At the LDA level, α-AlTi₃C₂ shows an average DOS within approximately ±0.4 eV of the Fermi level of 0.336 states/eV per atom. According to GGA-PBEsol, Co2PdNi2 in R-3m (+2% biaxial strain in the (0001) plane, other dimensions held) has a mean nearest-neighbour (NN) spacing of 2.471 Å, a shortest center-to-vertex distance in the Pd coordination polyhedron of 2.588 Å and a distance from Pd to its farthest first-shell neighbor of 2.642 Å. According to r²SCAN+D3(BJ), trigonal Al₅InN₃As₃ in P3m1, #156 has an average DOS within approximately ±0.4 eV of the Fermi level of 0.169 states/eV per atom. According to GGA-PBEsol, rhombohedral In in R3̄m, #166 (remark: without LO-TO splitting) has a highest phonon wavenumber at q = 0 (without LO–TO splitting) of 97 1/cm. According to PET-OMat-S (machine-learned potential), Ge7Si3 in R3m has a bulk modulus B_0 of 65 GPa. At the GGA-PBEsol level, rhombohedral MgCs₄As₂Cl₁₂ in R3̄m, #166 (biaxially strained by -0.5% in the (101̄0) plane) (remark: doubtful) shows a harmonic average of the effective mass of holes over crystal directions of 1.826 m_0. At the GGA-PBEsol level, MnFe2Co in Cmmm (+3% biaxial strain in the (100) plane) shows an a of 2.678 Å, a unit-cell edge length b of 4.068 Å, a c of 8.170 Å, a crystal density of 8.415 g/cm³, a mean nearest-neighbour (NN) spacing of 2.435 Å and a shortest center-to-vertex distance in the Fe coordination polyhedron of 2.435 Å. At the PET-OMAD-S (machine-learned potential) level, tetragonal TaP in I4₁md, #109 (remark: without LO-TO splitting) shows a highest phonon wavenumber at q = 0 (without LO–TO splitting) of 394 1/cm. As measured, it has a highest zone-centre phonon of 411 cm⁻¹ (single crystal, Raman at room temperature). At the rigid-ion Morse (force field) level, rhombohedral Al₂O₃ in R3m, #160 (uniaxial [0001] strain of -2.4%) shows a strain energy of 5.127 meV/atom and a longitudinal stress in uniaxial tension (+) or compression (−) of -7.831 GPa. According to MS2, face-centered cubic Pt has an average DOS within approximately ±0.2 eV of the Fermi level of 1.714 states/eV per atom and an average band velocity magnitude at E_F of 4.413 10⁵ m/s. At the GGA-PBEsol level, defect chalcopyrite In₂ZnSe₄ (+2.25% biaxial strain in (001), no Poisson relaxation) shows a lowest zone-center optical phonon frequency (negative if imaginary) of 65.59 1/cm. At the PET-OMat-S (machine-learned potential) level, monoclinic Sn₅Si₆ in C2/c, #15 shows a ΔE_f of 0.3 eV per atom.